Computed values

Within SevenNet-l3i5 (machine-learned potential), In4SbBi3 (Amm2) (uniaxial strain ε = -1.6% along [010]) is found to have a ΔE vs. the undeformed cell of 0.350 meV per atom and a uniaxial stress (tension positive) of -0.226 GPa. Within PBEsol, Pb3ZrTi2O9 (Pmm2) (+1% biaxial strain in the (100) plane) (remark: doubtful) is found to have a me* of 1.11 m_0. Within PBE, SrSnO3 (Cmcm) (at 7.5 GPa) is found to have a mass per unit volume of 6.433 g/cc, an average nearest-neighbor distance of 2.154 Å and a shortest Sn nearest-neighbor distance of 2.056 Å. When SrSnO3 (orthorhombic, Pnma) at ambient pressure is measured, the density is 6.56 g/cm³ (powder, X-ray density). ScY2AlN4 (P-42m) was studied in PBE (remark: without LO-TO splitting), where its highest optical phonon frequency at Γ equals 594 cm-1. Within PBE, SnSiGe2 (C2/m) ((001) biaxial strain, ε = -1%) is found to have a distance from germanium to the furthest atom in its first coordination sphere of 2.681 Å and an ε⊥ (normal to the (001) plane) of 0.640 %. SnGeSi2O8 (C2) was studied in HSE06@PBE, where its calculated band gap equals 5.3 eV. Within PBEsol, FeO (Fm-3m) (+4.5% uniaxial strain along [111], other dimensions held) (remark: doubtful) is found to have a ΔE vs. the undeformed cell of 14.54 meV per atom. L12 Fe3Ga (uniaxial strain ε = +3% along [001]) was studied in PBEsol, where its mean Fermi speed equals 2.786 10⁵ m/s, its maximum local spin moment equals 2.396 μ_B, its ΔE vs. the undeformed cell equals 2.688 meV per atom and its uniaxial stress (tension positive) equals 2.774 GPa. Experimentally, unstrained Fe3Ga (Fm-3m) has an ordered moment of 1.5 μB (for Fe, 298 K, site A). Within WC, CsLi3S2 (P-3m1) is found to have a bulk modulus B0 of 9 GPa. Within vdW-DF, In2AlPAs2 (Cm) (uniaxial strain ε = +0.8% along [010]) is found to have a directionally averaged hole effective mass (harmonic mean) of 0.172 m_0. FeB-type titanium monosilicide (uniaxial strain ε = -1.5% along [100]) was studied in PBEsol, where its atomic volume equals 14 Å3/atom. Within Vashishta (force field), low cristobalite (silica) is found to have a Hill shear modulus of 25.36 GPa, a Young's modulus E in the Hill approximation of 55.84 GPa, an E − E(P3221) of 1.17 meV per atom, a ν_VRH of 0.101, a longitudinal sound velocity vl (polycrystalline) of 4.824 km/s and a shear sound speed (polycrystalline) of 3.214 km/s. Experiment gives it a shear modulus of 39.1 GPa (low cristobalite), a Young's modulus of 65.2 GPa (single crystal, Brillouin scattering) and a Poisson's ratio of -0.16 (α-cristobalite, average over directions). Experiment gives SiO2 (P3121) a longitudinal speed of sound of 6.02 km/s (Voigt-Reuss-Hill average of measured elastic constants). Experiment gives SiO2 (amorphous, fused quartz) a transverse speed of sound of 3764 m/s. HfTiC2 (Pmmn) was studied in PET-OMAD-S (machine-learned potential), where its atomic volume equals 11 Å3/atom. rutile niobium dioxide was studied in PBEsol, where its electronic DOS in a window of about ±0.2 eV centered on the Fermi energy equals 0.523 states/eV per atom. A 2D sheet of tin monosulfide (SnS) was studied in LDA (remark: without LO-TO splitting), where its highest optical phonon frequency at Γ equals 298 cm-1. TaRuCoPt (P4mm) was studied in LDA, where its electronic DOS in a window of about ±0.2 eV centered on the Fermi energy equals 1.041 states/eV per atom and its mean Fermi speed equals 2.301 10⁵ m/s. Within MACE-MPA-0 (machine-learned potential), LaYNb2O8 (C2) ((010) biaxial strain, ε = +3%) is found to have an atomic volume of 14 Å3/atom. Within WC, CoAl3 (Pm-3m) (uniaxial strain ε = -1.2% along [111]) is found to have an electronic DOS in a window of about ±0.2 eV centered on the Fermi energy of 0.370 states/eV per atom. V5B2Si (I4/mcm) (+1% uniaxial strain along [110]) was studied in r²SCAN, where its atomic volume equals 11 Å3/atom. Experiment gives unstrained V5B2Si (I4/mcm) a volume of 11.38 Å³/atom (diffraction). CuCrTe2 (P-3m1) was studied in AM05 (remark: doubtful: it includes the strain energy of another functional's geometry), where its ΔHf equals 0.1 eV/atom. ScAl3C3 (P63/mmc) was studied in HSE03 (remark: doubtful: the step to a band edge, which was taken from another method's bands, may not hold here), where its calculated minimum direct energy gap equals 2.172 eV. Cu3Au-type PdAu3 was studied in PBEsol (remark: doubtful), where its mean Fermi speed equals 9.146 10⁵ m/s. MoSn2Te6 (R-3) was studied in rev-vdW-DF2, where its mass per unit volume equals 6.803 g/cc, its average nearest-neighbor distance equals 2.796 Å, its a-axis length equals 7.362 Å, its unit-cell edge length c equals 17.15 Å and its average nearest-neighbor distance at the 3-coordinate Te site equals 2.934 Å. cubic SRO (Pm-3m) was studied in CHGNet 0.3.0 (machine-learned potential), where its atomic volume equals 13 Å3/atom. Experiment gives SrRuO3 (Pnma) a volume of 12.08 Å³/atom (diffraction).